ThMg2TlP2N (P4/nmm) / r2SCAN+rVV10 / cell volume per atom: 21.2 A^3/atom
GdAl (Pbcm, orthorhombic) / DFT (r2SCAN) / cell volume per atom: 24.2 A^3/atom
AlAsO₄ (P2/c, monoclinic) / DFT (r2SCAN) / cell volume per atom: 8.8 A^3/atom; vs experiment: AlAsO4 (P3121): volume 13.61 Å³/atom (173 K, diffraction)
olivine-type LiScSiO₄ / hybrid DFT (HSE06) / cell volume per atom: 10.7 A^3/atom; vs experiment: volume 10.70 Å³/atom (diffraction)
Ba₁₅Sc₁₆Ir₄O₄₅ (C2/m, monoclinic) / DFT (r2SCAN) / cell volume per atom: 14.2 A^3/atom
LiLa₇Ta₇IO₃₂ (P1, triclinic) / r2SCANh / cell volume per atom: 13.5 A^3/atom
Zn₂Be₈Se₇S₃ (P1, triclinic) / r2SCAN+rVV10 / cell volume per atom: 17.1 A^3/atom
AlTaO₄ (I4₁md, tetragonal) / hybrid DFT (HSE06) / cell volume per atom: 10.3 A^3/atom; vs experiment: AlTaO4 (C2/m): volume 11.73 Å³/atom (diffraction)
La₂GaO₂Cl (P4/nmm, tetragonal) / r2SCAN+rVV10 / cell volume per atom: 20.8 A^3/atom
RbNaTl6Sr12O16 (P3m1) / r2SCAN+rVV10 / cell volume per atom: 19.1 A^3/atom
RbY7Te20 (C2221) / r2SCAN+rVV10 / cell volume per atom: 31.9 A^3/atom
Zr₅AgHg₂ (I4/mmm, tetragonal) / DFT (r2SCAN) / cell volume per atom: 21.1 A^3/atom
Ag₂TaNiSe₄ (P4̄2m, tetragonal) / DFT (r2SCAN) / cell volume per atom: 27.1 A^3/atom
Cr₂VBO₆ (Pnma, orthorhombic) / DFT (r2SCAN) / cell volume per atom: 9.3 A^3/atom
SrRuO₃ (C222₁, orthorhombic) / DFT (r2SCAN) / cell volume per atom: 12.7 A^3/atom; vs experiment: SrRuO3 (Pnma): volume 12.08 Å³/atom (diffraction)
K₃Ba₂TaO₆ (C2/m, monoclinic) / r2SCAN+rVV10 / cell volume per atom: 17.6 A^3/atom
MoReO₆ (P4/mmm, tetragonal) / DFT (r2SCAN) / cell volume per atom: 13.4 A^3/atom
K₄Ta₂Se₉ (Pc, monoclinic) / SCAN / cell volume per atom: 34.0 A^3/atom
Sr₃Cu₂F₁₂ (Ia3̄d, cubic) / DFT (r2SCAN) / cell volume per atom: 15.1 A^3/atom
GdTiNbO6 (P21/c) / hybrid DFT (HSE06) / cell volume per atom: 13.1 A^3/atom
LiAg₃F₂ (P3̄m1, trigonal) / DFT (r2SCAN) / cell volume per atom: 12.9 A^3/atom
Y₅CuAgBi (Fmmm, orthorhombic) / DFT-PBEsol / cell volume per atom: 25.7 A^3/atom
RuTe₇S₄O₂₈ (P1, triclinic) / r2SCAN+rVV10 / cell volume per atom: 14.1 A^3/atom
Ba2Gd2Co6Si6I (I4/mmm) / DFT (r2SCAN) / cell volume per atom: 18.5 A^3/atom